Calculated properties

* SrNiSnH (strontium nickel tin hydride) in P4/nmm, no. 129, ε_biax = -2.4% in the (100) plane: PET-OMat-S (machine-learned potential) volume 19.3 Å³ per atom
* rutile-type O2Si, -3.6% uniaxial strain parallel to [110]: LDA volume 7.4 Å³ per atom [expt.: unstrained O2Si (P42/mnm): volume 7.75 Å³/atom (diffraction)]
* MoP in P-6m2, -1.6% biaxial strain in the (0001) plane: PBE volume 14.2 Å³ per atom [expt.: unstrained MoP (P-6m2): volume 14.35 Å³/atom (diffraction)]
* PtCoAl2 in P4/mmm: SevenNet-0 (machine-learned potential) volume 13.1 Å³ per atom
* ReSSe in P63mc, no. 186: PBE+D3(BJ) volume 17.9 Å³ per atom
* ZnSnN2 (zinc tin nitride) in R3m, no. 160: PBE+D3 volume 13.8 Å³ per atom
* CrB-type BNi: r²SCAN+rVV10 volume 7.8 Å³ per atom [expt.: volume 8.02 Å³/atom (diffraction)]
* YScAlN3 in P3m1: PBEsol volume 11.2 Å³ per atom